With DFT (LDA), we obtain for trigonal Mg<sub>3</sub>H<sub>4</sub>Se<sub>5</sub> [P-3m1] an average volume per atom of 17 A^3/atom.
With MACE-MPA-0 (machine-learned potential), we obtain for tetragonal Pb<sub>3</sub>ZrTi<sub>2</sub>O<sub>9</sub> [P4/mmm] an average volume per atom of 13 A^3/atom.
In experiments on unstrained Cs2SnI6 (Fm-3m), the volume is 43.67 Å³/atom (293 K, diffraction). Calculations on cubic cesium tin(IV) iodide [Fm-3m] (under biaxial strain of +0.5% in the (110) plane) with MACE-MPA-0 (machine-learned potential) yield an average volume per atom of 48 A^3/atom.
With DFT (PBEsol), we obtain for rhombohedral CoPdNi<sub>2</sub> [R3m] an average volume per atom of 12 A^3/atom.